Simulation summary

Calculations on cubic AlNiRu2 (#225) with DFT (PBEsol) yield a lattice constant a of 5.862 Å, a density of 9.492 g/cm³, a mean distance to the nearest neighbour of 2.538 Å, a shortest distance from Ni to its first shell of neighbours of 2.538 Å and a longest distance from Ni to its first shell of neighbours of 2.538 Å.
Calculations on hexagonal OSW (#187) with rev-vdW-DF2 yield a lowest optical phonon at the zone centre (negative if imaginary) of 20.38 cm⁻¹.
With DFT (LDA), we obtain for orthorhombic Ga2In2SeTe3 (#42) (under biaxial strain of -2.25% in the (001) plane) a lattice constant a of 6.349 Å, a lattice constant b of 11.10 Å, a lattice constant c of 11.68 Å, a density of 6.705 g/cm³, a mean distance to the nearest neighbour of 2.686 Å and a shortest distance from Ga to its first shell of neighbours of 2.428 Å.
Calculations on trigonal AlB3N4 (#156) (under biaxial strain of -1% in the (11-20) plane) with r2SCAN+D4 yield an electron effective mass of 0.69 electron masses.
With DFT (PBEsol), we obtain for orthorhombic NbO8TiV2 (#65) (remark: doubtful: it includes the strain energy of another functional's geometry) a formation energy of -2.77 eV per atom.
Calculations on hexagonal As2Nd2Ni (#194) with DFT (PBE) yield a lattice constant a of 4.187 Å and a lattice constant c of 15.01 Å.
Calculations on a 2D sheet of tungsten ditelluride (WTe2) (uniaxial strain of +0.8% in the sheet plane, transverse to the shortest primitive vector) with HSE06@PBE (remark: doubtful: the step to a band edge, which was taken from another method's bands, may not hold here) yield a calculated band gap of 1.74 eV.
Calculations on cubic Fe4LaSc (#216) with SevenNet-0 (machine-learned potential) yield a longitudinal speed of sound in a polycrystal of 3.940 km/s, a transverse speed of sound in a polycrystal of 1.607 km/s and an elastic Debye temperature of 214.3 K.
With hybrid DFT (HSE06), we obtain for ScIn2GaN4 (P3m1) (at 2.5 GPa) a calculated smallest direct gap of 1.903 eV.
Calculations on orthorhombic AsIn5N4 (#44) with DFT (PBE) yield a formation energy of 0.15 eV per atom.
Calculations on HfSSe (P-3m1) with DFT (LDA) yield a volume of 22.0 Å³ per atom.
Calculations on B20 MnSi (P213) (+3% uniaxial strain along [110]) with DFT (PBE) yield a magnetic moment of 0.49 μB per atom. In the lab, unstrained MnSi (cubic B20, P213) shows a saturation moment per atom of 0.2 μB (single crystal, SQUID magnetometry).